First-principles data

formula, space group, system, theory, remark, result, measured
monoclinic barium bismuth oxide, "C2/m, No. 12", uniaxial strain ∥ [001]: +1.5%, DFT (LDA), -, D(E) averaged from about 0.2 eV below to about 0.2 eV above EF 0.091 states/eV per atom; energy difference ΔE with respect to the unstrained lattice 1.766 meV atom⁻¹; stress along the uniaxial loading direction (positive for tension) 2.382 GPa, -
Ag1 Co2 Cu3, "P4/mmm, No. 123", -, DFT-PBEsol, -, D(E) averaged from about 0.2 eV below to about 0.2 eV above EF 0.911 states/eV per atom; spin polarization near EF -70.19 %; largest atomic spin magnetic moment 1.634 μ_B, -
Au1 Co1 Cu1 Ni2, "P4mm, No. 99", (001) plane strained biaxially by -1.6%, DFT (LDA), -, D(E) averaged from about 0.2 eV below to about 0.2 eV above EF 1.018 states/eV per atom; spin polarization near EF -54.09 %; largest atomic spin magnetic moment 1.664 μ_B, -
Au4 Ba3 In2, "C2/m, No. 12", uniaxial strain ∥ [010]: -2.4%, DFT (r2SCAN), -, D(E) averaged from about 0.2 eV below to about 0.2 eV above EF 0.589 states/eV per atom; energy difference ΔE with respect to the unstrained lattice 1.237 meV atom⁻¹; stress along the uniaxial loading direction (positive for tension) -0.467 GPa, -
Al2 Ni5 Pt1, "I4/mmm, No. 139", -, DFT (r2SCAN), -, D(E) averaged from about 0.2 eV below to about 0.2 eV above EF 0.517 states/eV per atom; spin polarization near EF -60.43 %; largest atomic spin magnetic moment 0.444 μ_B, -
B1 Os6 Si2, "P-62m, No. 189", lattice fixed to that of Fe6BSi2, PBEsol+SOC, -, D(E) averaged from about 0.2 eV below to about 0.2 eV above EF 0.635 states/eV per atom, -
Cu3 Ni1, "P4/mmm, No. 123", -, AM05, -, D(E) averaged from about 0.2 eV below to about 0.2 eV above EF 0.578 states/eV per atom; Fermi-surface average of vF 4.843 10⁵ m/s, -
Sr2IrO4 (distrontium iridium tetroxide), "I4/mmm, No. 139", -, r2SCAN+SOC, -, D(E) averaged from about 0.2 eV below to about 0.2 eV above EF 0.326 states/eV per atom; largest atomic spin magnetic moment 0.341 μ_B; largest single-atom μ_orb (magnitude) 0.046 μ_B, "Sr2IrO4 (tetragonal layered perovskite, I41/acd): ordered moment 0.208 μB (single crystal, for Ir, 4 K, single-crystal neutron diffraction)"
Ba2 Hg1 N1 Ru1, "P4/mmm, No. 123", -, hybrid DFT (HSE06), -, D(E) averaged from about 0.2 eV below to about 0.2 eV above EF 0.486 states/eV per atom; VRH shear modulus G 30.08 GPa; E_VRH 77.31 GPa; single-crystal elastic constant C11 94.74 GPa; single-crystal elastic constant C12 16.00 GPa; single-crystal elastic constant C13 27.33 GPa, -
Fe2Pd3Pt2Ni, Amm2, -, MS-B86bl, -, D(E) averaged from about 0.2 eV below to about 0.2 eV above EF 0.871 states/eV per atom; spin polarization near EF -41.07 %; largest atomic spin magnetic moment 3.119 μ_B, -
N4 Ru3 Zr1, "Cmmm, No. 65", -, revTPSS, -, D(E) averaged from about 0.2 eV below to about 0.2 eV above EF 0.853 states/eV per atom, -
Mo5 Nb2, "R-3m, No. 166", -, AM05, -, D(E) averaged from about 0.2 eV below to about 0.2 eV above EF 0.496 states/eV per atom, -
Al5 Mn2 Mo1, "I4/mmm, No. 139", -, optB86b-vdW, -, D(E) averaged from about 0.2 eV below to about 0.2 eV above EF 0.597 states/eV per atom; spin polarization near EF 0.42 %; largest atomic spin magnetic moment 2.208 μ_B, -
As1 Ge1 Ni1 Zr1, "P4/nmm, No. 129", -, DFT-PBEsol, -, D(E) averaged from about 0.2 eV below to about 0.2 eV above EF 0.765 states/eV per atom; spin polarization near EF -15.91 %; largest atomic spin magnetic moment 0.117 μ_B, -
In1 Sn1, "P-6m2, No. 187", -, DFT-PBEsol, -, D(E) averaged from about 0.2 eV below to about 0.2 eV above EF 0.542 states/eV per atom, -
Ag2 Se2 Tl1, "I4/mmm, No. 139", lattice fixed to that of Cu2TlSe2, DFT (r2SCAN), -, D(E) averaged from about 0.2 eV below to about 0.2 eV above EF 0.539 states/eV per atom, -
Ag2 P1 Sb1 Sr2, "P-6m2, No. 187", (10-10) plane strained biaxially by +4.5%, DFT-PBEsol, -, D(E) averaged from about 0.2 eV below to about 0.2 eV above EF 0.067 states/eV per atom; energy difference ΔE with respect to the unstrained lattice 26.99 meV atom⁻¹; half-trace of the in-plane stress tensor (compression negative) 3.574 GPa, -
Al1 C2 Ru1 Ti4, "P-6m2, No. 187", -, DFT (LDA), -, D(E) averaged from about 0.2 eV below to about 0.2 eV above EF 0.656 states/eV per atom, -
Ir8 Re1, "I4/mmm, No. 139", -, DFT (r2SCAN), -, D(E) averaged from about 0.2 eV below to about 0.2 eV above EF 0.688 states/eV per atom; VRH shear modulus G 242.2 GPa; E_VRH 598.9 GPa; single-crystal elastic constant C11 718.7 GPa; single-crystal elastic constant C12 160.3 GPa; single-crystal elastic constant C13 252.7 GPa, -
La2RhCuB2N2, P-4m2, -, DFT (r2SCAN), -, D(E) averaged from about 0.2 eV below to about 0.2 eV above EF 0.400 states/eV per atom; VRH shear modulus G 68.99 GPa; E_VRH 180.5 GPa; single-crystal elastic constant C11 223.2 GPa; single-crystal elastic constant C12 134.0 GPa; single-crystal elastic constant C13 112.2 GPa, -
Cu5 Ga1 Zn2, "I4/mmm, No. 139", +3.6% axial strain along [110] at fixed cross-section, v2-sregTM, -, D(E) averaged from about 0.2 eV below to about 0.2 eV above EF 0.291 states/eV per atom, -
HfZrB4, P6/mmm, -, OFR2, -, D(E) averaged from about 0.2 eV below to about 0.2 eV above EF 0.103 states/eV per atom, -
CoAg2CuSn4, P3m1, -, MVS, -, D(E) averaged from about 0.2 eV below to about 0.2 eV above EF 0.386 states/eV per atom, -
Cr1 Ir1 Ti1 Zn1, "F-43m, No. 216", uniaxial strain ∥ [001]: -2%, rSCAN, -, D(E) averaged from about 0.2 eV below to about 0.2 eV above EF 0.098 states/eV per atom; spin polarization near EF 45.37 %; largest atomic spin magnetic moment 2.943 μ_B, -
Cr8 Ta1, "I4/mmm, No. 139", "+2.25% shear, axes [100] and [001]", DFT-PBEsol, -, D(E) averaged from about 0.2 eV below to about 0.2 eV above EF 0.621 states/eV per atom; energy difference ΔE with respect to the unstrained lattice 1.695 meV atom⁻¹; stress in shear 2.063 GPa, -
Cd1 Mn1 Pd1 Ti1, "Pmmm, No. 47", (010) plane strained biaxially by -0.75%, MS0, doubtful, D(E) averaged from about 0.2 eV below to about 0.2 eV above EF 0.697 states/eV per atom; Fermi-surface average of vF 3.597 10⁵ m/s; spin polarization near EF -17.18 %; largest atomic spin magnetic moment 3.266 μ_B, -
Pd, Im-3m, -, HSEsol, -, D(E) averaged from about 0.2 eV below to about 0.2 eV above EF 0.911 states/eV per atom; Fermi-surface average of vF 6.966 10⁵ m/s, -
Ge1 Ir1 Sr2, "R3m, No. 160", -, hybrid DFT (HSE06), -, D(E) averaged from about 0.2 eV below to about 0.2 eV above EF 0.595 states/eV per atom; VRH shear modulus G 9.77 GPa; E_VRH 26.02 GPa; single-crystal elastic constant C11 78.43 GPa; single-crystal elastic constant C12 33.78 GPa; single-crystal elastic constant C13 5.49 GPa, -
Cu1 Ge1 Pd2, "Fm-3m, No. 225", -, hybrid DFT (HSE06), -, D(E) averaged from about 0.2 eV below to about 0.2 eV above EF 0.318 states/eV per atom; Fermi-surface average of vF 10.39 10⁵ m/s, -
Ag2 C1 Ta2, "R-3m, No. 166", -, DFT (LDA), -, D(E) averaged from about 0.2 eV below to about 0.2 eV above EF 0.556 states/eV per atom, -
Ca3CuN2O, P4/mmm, +3% uniaxial strain along [001], HSE12s, -, D(E) averaged from about 0.2 eV below to about 0.2 eV above EF 0.440 states/eV per atom; energy difference ΔE with respect to the unstrained lattice 8.047 meV atom⁻¹; stress along the uniaxial loading direction (positive for tension) 5.493 GPa, -
infinite-layer CaCuO2, -, -, WC, -, D(E) averaged from about 0.2 eV below to about 0.2 eV above EF 0.177 states/eV per atom; Fermi-surface average of vF 6.655 10⁵ m/s, -